DFT results

- tetragonal Fe5BSi2 [I4/mcm, no. 140]: PBE cell volume per atom 10 Å³/atom
- orthorhombic indium copper oxide (InCuO) [Cmme, no. 67], under 5 GPa: revPBE cell volume per atom 16 Å³/atom
- In4P3Sb [Amm2]: PET-OMAD-S (machine-learned potential) cell volume per atom 28 Å³/atom
- orthorhombic silver copper sulfide [Cmcm, no. 63], (100)-plane biaxial strain: +0.75%: PBEsol cell volume per atom 18 Å³/atom [lab value: unstrained AgCuS (Cmcm): volume 18.00 Å³/atom (diffraction)]
- orthorhombic zirconium niobium nitride (ZrNbN2) [Imma, no. 74]: PBEsol cell volume per atom 11 Å³/atom
- cubic BaSrSn6 intermetallic [Fm-3m, no. 225]: r2SCAN cell volume per atom 30 Å³/atom
- karrooite (MgTi2O5) [Cmcm]: SevenNet-0 (machine-learned potential) cell volume per atom 12 Å³/atom [lab value: volume 11.37 Å³/atom (diffraction)]
- tetragonal MgLa6Al intermetallic [P4/mmm, no. 123], +2% [001] uniaxial strain: PET-OMAD-S (machine-learned potential) cell volume per atom 31 Å³/atom
- monoclinic magnesium cadmium zinc oxide (Mg2CdZn5O8) [Cm, no. 8]: r2SCAN cell volume per atom 12 Å³/atom
- MgZn5O6 [P3m1]: rigid-ion Morse (force field) cell volume per atom 12 Å³/atom
- orthorhombic scandium tantalum cadmium arsenide (ScTaCdAs) [Pmmn, no. 59]: PBEsol cell volume per atom 20 Å³/atom
- hexagonal ReMoP2Cl2 [P-6m2, no. 187], under 1 GPa: LDA cell volume per atom 16 Å³/atom
- NaCoMo2O8 [P-1]: PBE+U cell volume per atom 15 Å³/atom
- MoSi2-type PdTi2 [I4/mmm, no. 139]: rev-vdW-DF2 cell volume per atom 16 Å³/atom [lab value: volume 16.00 Å³/atom (diffraction)]
- hexagonal Gd2O3 [P-3m1], -4.5% uniaxial strain along [1-100]: r2SCAN cell volume per atom 14 Å³/atom [lab value: unstrained Gd2O3 (Ia-3): volume 15.70 Å³/atom (diffraction)]
- cubic NiFe intermetallic [Pm-3m, no. 221]: PBE cell volume per atom 12 Å³/atom [lab value: NiFe (P4/mmm): volume 11.49 Å³/atom (diffraction)]